At the GGA-PBE level, tetragonal Lu12Fe2Pb3 in I4/mmm shows a lattice constant a of 9.511 Å and a lattice constant c of 9.815 Å.
Measurements on CdF2 (Fm-3m) find a volume of 13.03 Å³/atom (diffraction). At the GGA-PBE level, tetragonal cadmium fluoride in P4_2/mnm shows a volume of 16.3 Å³ per atom.
At the GGA-PBE level, orthorhombic WMoN2 in Pmm2 (-0.75% uniaxial strain parallel to [100]) shows a volume of 10.3 Å³ per atom.
At the PBE+D3(BJ) level, trigonal VPt3Se8 in P-3m1 (-1% uniaxial strain parallel to [1-100]) shows a density of states within about 0.4 eV of the Fermi level of 0.382 states/eV per atom, a spin polarisation near the Fermi level of 42.50 %, a largest spin moment on one atom of 1.570 μB, an energy relative to the unstrained cell of 0.713 meV/atom and a uniaxial stress, positive in tension of -1.026 GPa.
At the optB86b-vdW level, tetragonal La2ScAlO6 in P4/mmm (external pressure of 4.5 GPa) shows a mean electron effective mass of 0.61 electron masses.
At the PBEsol+U level, a freestanding sheet of Cr2I2ClBr3 (ε_biax = +1% in plane) shows a net magnetic moment of 0.75 μB per atom.
At the GGA-PBE level, orthorhombic Dy2Ni2P3 in Cmcm shows a volume of 16.0 Å³ per atom.
According to GGA-PBE, monoclinic ScIn2AlN4 in C2 has a volume of 11.6 Å³ per atom.
Experiment gives KBSi2O6 (P212121) at ambient pressure a volume of 12.23 Å³/atom (diffraction). According to PET-OMAD-S+D3(BJ) (machine-learned potential), orthorhombic KBSi2O6 in P2_12_12_1 (external pressure of 4.5 GPa) has a volume of 11.2 Å³ per atom.
Experiment gives unstrained GaN (P63mc) a volume of 11.52 Å³/atom (diffraction). According to GGA-PBEsol, wurtzite gallium nitride in P6_3mc (+2% uniaxial strain parallel to [1-100]) has a volume of 11.5 Å³ per atom.
According to rev-vdW-DF2, h-boron nitride in P6_3/mmc (ε_biax = -3% in the (0001) plane) (remark: doubtful) has a hole mass (harmonic mean over directions) of 1.095 m_e.
According to GGA-PBE, orthorhombic TaVFe in Amm2 has a formation energy of -0.22 eV per atom.
At the PBE+U level, tetragonal Gd2Au2Pb in P4/mbm shows a formation energy of -0.75 eV per atom.
At the GGA-PBEsol level, trigonal Mg3SSeTe in P3m1 (external pressure of 2 GPa) shows a calculated smallest direct gap of 1.366 eV.
According to r²SCAN, tetragonal LiPt6Zn in P4/mmm has a density of states within about 0.2 eV of the Fermi level of 0.670 states/eV per atom.
When AlCu (C2/m) is measured, the volume is 14.03 Å³/atom (diffraction). At the GGA-PBEsol level, eta2-AlCu in C2/m (started as C2/m) shows a volume of 13.6 Å³ per atom.
At the DFT-LDA level, monoclinic Y2HfSiO7 in Cm (+1% uniaxial strain parallel to [001]) shows a volume of 14.0 Å³ per atom.
According to HSEsol, rhombohedral GeTiO3 in R-3 has a calculated smallest direct gap of 2.479 eV.
According to r2SCAN+D3(BJ), rhombohedral ZnSnCl6 in R-3 has a mean electron effective mass of 0.57 electron masses.
According to GGA-PBEsol, tetragonal CoW2Ge3Si3 in I4mm has a density of states within about 0.2 eV of the Fermi level of 0.240 states/eV per atom.
At the GGA-PBE level, tetragonal K2CdSiSe4 in I-4 (+0.5% uniaxial strain parallel to [110]) shows an energy relative to the unstrained cell of -0.009 meV/atom and a uniaxial stress, positive in tension of -0.002 GPa.
According to MACE-MPA-0 (machine-learned potential), orthorhombic Hf3Zr4In in Pmm2 has a shear modulus (Hill average) of 38.79 GPa and a Young's modulus (Hill average) of 102.8 GPa.
When Ni (Fm-3m) is measured, the saturation moment per atom is 0.62 μB (fcc). At the GGA-PBEsol level, fcc nickel shows a net magnetic moment of 0.65 μB per atom.
According to GGA-PBEsol, tetragonal RuCoNi in I4mm (at the lattice parameters of FeCoNi) has a net magnetic moment of 0.47 μB per atom.
According to SevenNet-l3i5 (machine-learned potential), monoclinic BiSbTe3 in Cc has a formation energy of -0.09 eV per atom.
According to GGA-PBE, monoclinic Pt2Ni6GeSi7 in Pm (-3% biaxial strain parallel to (001), zero out-of-plane strain) has a mean distance to the nearest neighbour of 2.291 Å, a shortest distance from Ge to its first shell of neighbours of 2.349 Å and a longest distance from Ge to its first shell of neighbours of 2.743 Å.
According to GGA-PBEsol, SrCaTi2O6 in Imm2 has a volume of 11.5 Å³ per atom.
At the GGA-PBE level, hexagonal SiGe in P6_3/mmc shows a formation energy of 0.35 eV per atom.
At the GGA-PBE level, orthorhombic NbW2Mo2 in Fmmm (+2% uniaxial strain parallel to [100]) shows a volume of 16.5 Å³ per atom.
According to GGA-PBEsol, hexagonal Cu2TaN2Br in P-6m2 has a volume of 12.9 Å³ per atom.
According to GGA-PBE, monoclinic Mg3CdHgSSe4 in Pm (ε_biax = -1.2% in the (001) plane) has a hole mass (harmonic mean over directions) of 0.294 m_e.
At the GGA-PBEsol level, tetragonal Ba2HfPbO6 in I4/m shows a density of 8.434 g/cm³, a mean distance to the nearest neighbour of 2.220 Å, a lattice constant a of 5.929 Å, a lattice constant c of 8.472 Å and a mean distance from the Hf site to its 6 nearest neighbours of 2.068 Å.